{"compound": "BeCdSn2SbAs3", "space_group": "Cm", "method": "DFT-PBEsol", "volume [Å³/atom]": 26.1}
{"compound": "BaLaS2F", "space_group": "P4/nmm, #129", "system": "-0.5% biaxial strain in the (100) plane", "method": "DFT-r2SCAN", "volume [Å³/atom]": 26.0}
{"compound": "HfTa2N", "space_group": "P4/nmm", "system": "at 2 GPa", "method": "DFT-PBEsol", "calculated band gap [eV]": 0.00}
{"compound": "Zn3PI3", "space_group": "Pm, #6", "method": "DFT-r2SCAN", "formation energy [eV/atom]": -0.66}
{"compound": "BaCuGaSn2", "space_group": "I4mm, #107", "system": "on the lattice of BaPtGaSn2", "method": "DFT-r2SCAN", "resistivity at 300 K [μΩ cm]": 17.2}
{"compound": "SiGe7", "space_group": "P-4m2, #115", "system": "-3% uniaxial strain along [110]", "method": "DFT-r2SCAN", "lowest optical phonon at the zone centre (negative if imaginary) [cm⁻¹]": 73.96}
{"compound": "gallium niobate", "space_group": "C2/m, #12", "system": "+4.5% biaxial strain in the (010) plane, other dimensions held", "method": "DFT-HSE06", "calculated band gap [eV]": 5.19}
{"compound": "AlB2N3", "space_group": "P-4m2", "method": "OFR2", "volume [Å³/atom]": 7.3}
{"compound": "CaScSb", "space_group": "P4/nmm, #129", "method": "DFT-r2SCAN", "volume [Å³/atom]": 27.2}
{"compound": "GaAlAs2", "space_group": "I-42d, #122", "system": "on the lattice of GaAlP2", "method": "DFT-HSE06", "calculated smallest direct gap [eV]": 1.860}
{"compound": "corundum vanadium trioxide", "space_group": "R-3c, #167", "system": "-3% biaxial strain in the (10-10) plane", "method": "optB88-vdW+U", "magnetic moment [μB/atom]": 0.80}
{"compound": "TiTaAl2", "space_group": "Cmmm, #65", "method": "DFT-PBEsol", "bulk modulus [GPa]": 144}
{"compound": "Ta4AuIn3", "space_group": "P4/mmm, #123", "method": "DFT-PBEsol", "bulk modulus [GPa]": 162}
{"compound": "Mg2Y2Cu2As3P", "space_group": "Cm, #8", "method": "MACE-MPA-0 (machine-learned potential)", "formation energy [eV/atom]": -0.83}
{"compound": "K2Mg2Si2O7", "space_group": "P-31m, #162", "method": "DFT-HSE06", "remark": "without LO-TO splitting", "highest zone-center phonon [cm-1]": 936}
{"compound": "CaCl2", "space_group": "Pbcn", "method": "DFT-PBEsol", "remark": "without LO-TO splitting", "highest zone-center phonon [cm-1]": 253}
{"compound": "BaCaBiTaO6", "space_group": "Cm, #8", "method": "r²SCAN+rVV10", "formation energy [eV/atom]": -2.80}
{"compound": "CsYTeSe", "space_group": "R3m, #160", "method": "DFT-PBEsol", "electron effective mass [m_e]": 0.49}
{"compound": "CaZnGa2Al", "space_group": "I-4m2, #119", "system": "+3% biaxial strain in the (001) plane", "method": "BLYP", "density of states within about 0.2 eV of the Fermi level [states/eV per atom]": 0.302, "mean in-plane stress, positive in tension [GPa]": 2.458}
{"compound": "BeZnSe2", "space_group": "I-42d", "method": "r²SCAN+D4", "static dielectric constant": 8.6}
{"compound": "CaPdLiZn", "space_group": "R3m, #160", "method": "WC", "volume [Å³/atom]": 20.0}
{"compound": "Y2Sc2AlN5", "space_group": "R-3m, #166", "method": "DFT-HSE06", "remark": "without LO-TO splitting", "highest zone-center phonon [cm-1]": 689}
{"compound": "Ra2SrHf2O7", "space_group": "I4/mmm, #139", "method": "rev-vdW-DF2", "remark": "doubtful: it includes the strain energy of another functional's geometry", "formation energy [eV/atom]": -3.43}
{"compound": "CsCl-type cobalt aluminide", "system": "+1% biaxial strain in the (111) plane", "method": "DFT-HSE06", "volume [Å³/atom]": 11.3}
{"compound": "AuCuGa2Te4", "space_group": "I-42m", "method": "DFT-HSE06", "calculated band gap [eV]": 0.35}
{"compound": "BeCdHg3S5", "space_group": "R3m, #160", "method": "DFT-PBEsol", "elastic constant C44 [GPa]": 16.69, "Poisson's ratio (Hill average)": 0.385, "longitudinal speed of sound in a polycrystal [km/s]": 3.613, "transverse speed of sound in a polycrystal [km/s]": 1.563, "elastic Debye temperature [K]": 185.2}
{"compound": "Ag2In", "space_group": "Cmcm, #63", "system": "+0.75% biaxial strain in the (001) plane", "method": "DFT-HSE06", "density of states within about 0.2 eV of the Fermi level [states/eV per atom]": 0.243, "energy relative to the unstrained cell [meV/atom]": 0.726, "mean in-plane stress, positive in tension [GPa]": 0.829}
{"compound": "ScIr3Al2", "space_group": "P4/mmm, #123", "method": "OFR2", "calculated band gap [eV]": 0.00}
{"compound": "Ag2B2SeTe3", "space_group": "C2, #5", "system": "+3% biaxial strain in the (001) plane", "method": "DFT-PBEsol", "lowest optical phonon at the zone centre (negative if imaginary) [cm⁻¹]": 30.45}
{"compound": "c-boron phosphide", "system": "-1% uniaxial strain along [110]", "method": "WC", "volume [Å³/atom]": 11.5, "experiment": "unstrained BP (F-43m): volume 11.68 Å³/atom (diffraction)"}
{"compound": "WVC2", "space_group": "P31m, #157", "method": "DFT-PBEsol", "volume [Å³/atom]": 10.3}
{"compound": "Hf2CAl", "space_group": "R3m, #160", "method": "DFT-r2SCAN", "volume [Å³/atom]": 16.6}